Simulation summary

Crystal  Space group  System  Method  Remark  Result  experiment
In$_{7}$P$_{4}$As$_{3}$  P1  -  DD-RSH-CAM  -  calculated maximum gap around the Fermi energy 0.856 eV; calculated HOMO-LUMO gap 0.856 eV  -
Ti$_{2}$Ru$_{3}$RhAl$_{2}$  Pmm2  W$_\text{Ru}$ center (next to 2 Al, 2 Rh, 4 Ru and 6 Ti), 1 in 12  r2SCAN+rVV10  -  electronic density of states near the Fermi level (within about 0.4 eV) 0.483 states/eV per atom  -
WMo$_{4}$S$_{10}$  Cm  2D sheet, 2 layers  optB88-vdW  -  CBM depth below vacuum 4.35 eV  -
RbAg$_{3}$Se$_{2}$  C2/m  Ag$_\text{Rb}^{0}$ center, 36-atom cell  M06-SX  -  calculated maximum gap around the Fermi energy 0.815 eV; calculated HOMO-LUMO gap 0.815 eV  -
Cu$_{5}$Ge  C2/m  Ge$_\text{Cu}^{0}$ center (site 2 of 3), 36-atom cell  GGA-PBEsol  -  electronic density of states near the Fermi level (within about 0.4 eV) 0.295 states/eV per atom  -
Pd$_{3}$Bi$_{2}$S$_{2}$  I2$_{1}$3  Bi$_\text{i}^{0}$ center, 28-atom cell  r²SCAN  -  maximum atomic displacement in the host lattice 2.147 Å  -
Mg2TiAu3  P4/mmm  (101) surface, 12.0 Å film  GGA-PBEsol  -  surface energy γ 1.42 J/m²  -
ZnBi$_{2}$F$_{8}$(0 1 0) surface  C2/m  3.7 Å film  HISS  -  CBM depth below vacuum 2.99 eV  -
Li$_{4}$OsH$_{6}$  R$\bar{3}$c  Ir$_\text{Os}$ center, 1 in 4  r2SCAN+rVV10  -  energy of substitution 0.54 eV  -
InAl$_{2}$NP$_{2}$  Imm2  Sn$_\text{In}$ center, 1 in 5  r²SCAN  doubtful: the moment doesn't fit the electron count, so bands are partly filled on this k-mesh  net spin magnetisation per cell 0.778 μ_B; maximum local spin moment 0.110 μ_B  -
TiSbSe$_{4}$  C2/m  2D sheet, 1 layer  r2SCAN+D3(BJ)  -  cleavage energy E$_{cl}$ 0.34 J/m²  -
corundum-type vanadium(III) oxide  R$\bar{3}$c  -  DFT-LDA  -  electronic density of states near the Fermi level (within about 0.4 eV) 0.825 states/eV per atom; spin polarization near the Fermi level 48.13 %; maximum local spin moment 1.258 μ_B  ordered moment = 1.2 μB (for V)
Sc$_{2}$RuPd  P4/mmm  Nb$_\text{Sc}$ center, 1 in 16  r²SCAN  -  electronic density of states near the Fermi level (within about 0.4 eV) 0.405 states/eV per atom  -
CdZn3S3Se  Cm  (010) surface, 5.9 Å film  DFT-LDA  -  ionization potential (IP) 6.34 eV  -
Au$_{8}$Ag$_{3}$(1 0 0) surface  C2/m  13.2 Å film  HISS  -  electronic density of states near the Fermi level (within about 0.2 eV) 0.206 states/eV per atom  -
Cs$_{2}$HgClBr$_{3}$  Immm  -  AM05  -  calculated maximum gap around the Fermi energy 1.209 eV; calculated HOMO-LUMO gap 1.209 eV  -
LaYGeSe(11$\bar{2}$0) surface  R3m  4.2 Å film  r²SCAN  -  surface energy γ 1.00 J/m²  -
Bi$_{3}$TeSe$_{3}$  P2$_{1}$/m  -  MACE-MPA-0 (machine-learned potential)  doubtful: it relaxed to a cell whose proportions differ from the given one's by over 8%  bulk modulus K 27 GPa  -
kappa-Co3AlC  Pm-3m  Si substituting for Al, 12.5% Si  DFT-LDA  -  electronic density of states near the Fermi level (within about 0.4 eV) 0.699 states/eV per atom  -
Zr$_{3}$Ti$_{3}$Ge$_{2}$P  P$\bar{6}$2m  V$_\text{Ti}^{0}$ center, 27-atom cell, from the pure elements  GGA-PBEsol  -  E$_{f}$ 3.07 eV  -
CoPt$_{2}$Cu  -  (110) slab, about 8 Å thick, with Ir for the outermost Co  GGA-PBEsol  -  average nearest-neighbour interatomic distance 2.592 Å; distance between the outermost atomic planes 5.801 Å; first-neighbor distance from a substitutional site to the film's host atoms 2.591 Å  -
Zr$_{3}$ZnN(1 1 0) surface  Cmcm  6.4 Å film  r2SCAN+rVV10  -  surface energy γ 2.33 J/m²  -
SnSi$_{2}$Ge$_{6}$C  Cm  -  MACE-MPA-0 (machine-learned potential)  -  shear modulus (VRH average) 30.19 GPa; aggregate Young's modulus Y (VRH) 78.59 GPa; highest Γ-point phonon frequency of the simulation cell 467.9 cm⁻¹; mixing energy relative to SnSi$_{8}$C and SnGe$_{8}$C in the Cm structure 13.71 meV atom⁻¹; ν$_{H}$ 0.301; empirically estimated Vickers hardness 4.559 GPa  -
hafnium ditelluride (HfTe$_{2}$)  C2/m  -  rev-vdW-DF2  -  electronic density of states near the Fermi level (within about 0.4 eV) 0.277 states/eV per atom  -
V$_{6}$W$_{5}$Mo  C2/m  Nb$_\text{W}$ center (site 2 of 3), 1 in 10  r²SCAN  -  energy of substitution 0.36 eV  -
TiMo$_{3}$  Fm$\bar{3}$m  Ta$_\text{Ti}$ center, 1 in 8  HSE  -  electronic density of states near the Fermi level (within about 0.4 eV) 0.661 states/eV per atom  -
ZnN2O6  Pa-3  neutral O vacancy, 36-atom cell  r²SCAN  -  average outward displacement of the defect's nearest neighbors -0.128 Å; maximum atomic displacement in the host lattice 0.241 Å  -
copper germanium telluride (Cu$_{2}$GeTe$_{3}$)  Cmc2$_{1}$  -  AM05  -  electronic density of states near the Fermi level (within about 0.4 eV) 0.297 states/eV per atom  -
Sr2SnO4  P42/ncm  P substituting for O (site 2 of 3), 1 in 16  mBEEF  doubtful: it includes the strain energy of another functional's geometry  energy of substitution 7.28 eV  -
antiperovskite Sc3InN  Pm-3m  W substituting for In, 1 in 8  GGA-PBEsol  -  electronic density of states near the Fermi level (within about 0.4 eV) 0.536 states/eV per atom  -
tungsten diboride (WB$_{2}$)  R$\bar{3}$m  -  GGA-PBEsol  -  cell volume per atom 9.1 Å^3/atom  WB2 (P6/mmm): volume = 8.03 Å³/atom (diffraction)
TiNi$_{8}$  I4/mmm  -  GGA-PBEsol  -  cell volume per atom 10.7 Å^3/atom  -